Simulation summary

Crystal	Symmetry	Case	Theory	Remark	Result	observed
HAsTe3	R-3	at 2 GPa	vdW-DF	-	electronic DOS in a window of about ±0.2 eV centered on the Fermi energy 0.550 states/eV per atom	-
InGaAl2N4	P3m1	-1% uniaxial strain along [1-100]	HSE06@PBE	-	calculated bandgap 2.36 eV	-
HfNbN₂	P2/m, monoclinic	-	r2SCAN	-	D_calc 11.18 g/cm3; mean NN distance 2.229 Å	-
LiMo₃Te₆	P3̄m1, trigonal	-	LDA	-	electronic DOS in a window of about ±0.2 eV centered on the Fermi energy 0.548 states/eV per atom	-
2H-WSe₂	-	at a pressure of 1.5 GPa	HSE06@PBE	-	calculated bandgap 1.16 eV	WSe2 (2H, P63/mmc) at ambient pressure: band gap 1.2 eV
W3MoS8	Pmm2	+1.6% biaxial strain in the (010) plane, other dimensions held	GFN1-xTB (tight binding)	-	calculated bandgap 1.10 eV	Mo0.25W0.75S2 (alloy, P63/mmc): optical gap 1.9 eV (1 layer, reflectance contrast at room temperature)
ordered Zr₀.₂₅Hf₀.₇₅O₂	Cmmm, orthorhombic	-	PW91	-	calculated bandgap 3.73 eV	-
ZrGeO4	I-4m2	at 8 GPa	PBEsol	-	electron effective mass 0.60 m0	-
ZrTi2Nb2N5	R3m	-	PBEsol	doubtful: the k-mesh, or the interpolation on it, may be too coarse	electronic DOS in a window of about ±0.2 eV centered on the Fermi energy 0.431 states/eV per atom	-
Sc₂AuCdGe₂	Pmm2, orthorhombic	-	MACE-MPA-0 (machine-learned potential)	-	formation energy per atom -0.48 eV/atom	-
TiMnCuP	I4₁/amd, tetragonal	-	PBE	-	maximum atom-resolved spin moment 2.590 μ_B	-
FeAsI	Pmn2₁, orthorhombic	-	LDA (VWN)	-	calculated bandgap 0.24 eV	-
Mg₄As₂S	P6̄m2, hexagonal	-	PBEsol+SOC	-	directional harmonic mean hole mass ⟨1/mh*⟩⁻¹ 0.486 m0	-
VCo₂Si₆	P3̄m1, trigonal	-	PBE	-	electronic DOS in a window of about ±0.2 eV centered on the Fermi energy 0.386 states/eV per atom	-
Cs₄Au₆S₅	P31m, trigonal	-	r2SCAN	-	electron effective mass 0.67 m0	-
1T-HfS₂	-	[11̄00]–[0001] shear strain: +3.38%	LAK	doubtful	electron effective mass 0.60 m0	-
Ru₂Co₂PtAl₅	P4mm, tetragonal	[001] axis strained uniaxially by -1.2%	PBE	-	lattice parameter a 2.996 Å; c-axis length 14.46 Å; D_calc 8.318 g/cm3; mean NN distance 2.536 Å; minimum distance from Pt to its nearest neighbors 2.635 Å; longest Pt–neighbour distance in the first coordination sphere 3.015 Å	-
wurtzite BN	-	+1.6% (101̄0) biaxial strain, out-of-plane dimension fixed	PBEsol	-	calculated bandgap 4.93 eV	unstrained BN (hexagonal (α-BN), P63/mmc): band gap 6.0 eV (approximate)
rhombohedral KNbO3	R3m	+1% biaxial strain in the (0001) plane	PBEsol	doubtful	directional harmonic mean hole mass ⟨1/mh*⟩⁻¹ 1.570 m0	-
FeCo3S8	R-3	-	PBE	-	electronic DOS in a window of about ±0.4 eV centered on the Fermi energy 0.430 states/eV per atom; spin polarization near the Fermi level 61.76 %; maximum atom-resolved spin moment 0.842 μ_B	-
YNi₅	P6/mmm, hexagonal	-	WC	doubtful: the smearing may have much effect on the result	magnetic moment 0.13 μB/atom	-
rutile TiO2	P42/mnm	-	PBEsol	without LO-TO splitting	highest Γ-point phonon frequency 796 cm^-1	highest zone-centre phonon 826 cm⁻¹ (rutile, single crystal, B2g mode)
ordered In₀.₂₅Al₀.₇₅P₀.₂₅As₀.₇₅	Pm, monoclinic	-	LDA	-	calculated smallest valence-to-conduction band gap at the same k-point 1.145 eV	-
Ru₂FePb	Fm3̄m, cubic	-	PBE	-	mean atomic volume 15.7 Å^3/atom	-